Crystal	Space group	Case	Theory	Remark	Calculated smallest direct gap [eV]	observed
ordered Mg$_{0.25}$Cd$_{0.25}$Zn$_{0.5}$S	Pm	+3% (001) biaxial strain, out-of-plane dimension fixed	HSE06@PBE	-	2.683	-
In$_{5}$GaSe$_{6}$	-	two-dimensional structure, under an in-plane biaxial strain of -0.75%	PBE0@PBE	-	3.094	-
ordered Zr$_{0.5}$Hf$_{0.5}$O$_{2}$	C2	-	HSE03	-	5.783	-
ScPb$_{2}$SbO$_{6}$	P4/mmm	-	optB88-vdW	-	2.356	-
LaYN$_{2}$	C2/m	[010]–[001] shear strain: +2.25%	GGA-PBE	-	0.190	-
1T-hafnium disulfide	P$\bar{3}$m1	-2.4% biaxial strain parallel to (0001)	GW (G0W0 from PBE)	-	2.621	-
PbMg$_{3}$Se$_{2}$Te$_{2}$	Cm	-	GGA-PBEsol	-	2.052	-
Ba$_{2}$SrTi$_{3}$O$_{9}$	Amm2	-	GGA-PBE	-	2.621	-
GaSbBr6	-	sheet, +1.5% biaxial strain in its plane	GGA-PBE	-	2.310	-
ordered InP$_{0.4}$As$_{0.6}$	Cm	-	r2SCAN+D3(BJ)	-	0.482	InP0.4As0.6 (alloy, F-43m): band gap = 0.79 eV (film, 77 K, photoluminescence)
rock-salt calcium sulfide	-	at 0.5 gigapascals	HSE06+D3(BJ)	-	4.346	CaS (NaCl structure, Fm-3m) at ambient pressure: smallest direct gap = 5.34 eV (2 K, at X)
K2BrI	P4/mmm	+6.75% shear strain between [100] and [001]	HSE06@PBE	-	4.255	-
Ga$_{3}$PAs$_{2}$	I$\bar{4}$m2	-	GGA-PBE	-	0.582	-
In2GaAlO6	Cm	-	SCAN	-	2.073	-
Y3Sc4N7	Cm	-	GGA-PBEsol	doubtful: the gap is so narrow that the bands may be crossed or inverted	0.653	-
ScZnInO$_{4}$	R3m	+3% (0001) biaxial strain, out-of-plane dimension fixed	GGA-PBEsol	-	1.528	-
InGaAlN$_{3}$	P3m1	-	GGA-PBEsol	-	0.806	-
rock-salt lead sulfide	-	-	GLLB-SC	-	1.147	smallest direct gap = 0.41 eV (rocksalt, 300 K)
ZnTe	F-43m	-	GW (G0W0 from LDA)	-	1.945	band gap = 2.3 eV (zincblende)
ordered Al$_{0.6}$Ga$_{0.4}$N	R$\bar{3}$m	-	LDA	-	2.414	Al0.6Ga0.4N (alloy, wurtzite, P63mc): band gap = 4.72 eV (film, 295 K, optical transmission)
Na$_{2}$ZnBr$_{4}$	Pnma	-	HSE06@PBE	-	5.024	-
MgI2	-	sheet	HSE06@PBE	-	5.101	-
YAl$_{7}$N$_{8}$	P4/mmm	-	HSE06@PBE	-	1.683	-
ordered Ga$_{0.5}$Al$_{0.5}$N	R3m	-	HSE06@PBE	-	4.027	-
lead bromide	-	two-dimensional structure, under an in-plane biaxial strain of +4.8%	BLYP	-	3.175	-
TaVS5	Pmm2	-	HSEsol	-	1.288	-
wurtzite zinc selenide	P6$_{3}$mc	-	HSE06@PBE	-	2.339	band gap = 2.83 eV (wurtzite, 300 K)
AlBiO3	R-3	+2.4% biaxial strain in the (0001) plane	HSE06@PBE	-	4.327	-
ordered InTe$_{0.25}$Se$_{0.5}$S$_{0.25}$	P3m1	-	r2SCAN+D3(BJ)	-	0.509	-
W2S3Se	-	sheet	HSEsol	-	2.369	-
wurtzite SiGe	P63mc	-	GGA-PBE	-	0.366	-
Al$_{3}$As$_{2}$Sb	P3m1	-0.5% biaxial strain parallel to (0001)	PBE0@PBE	-	1.763	-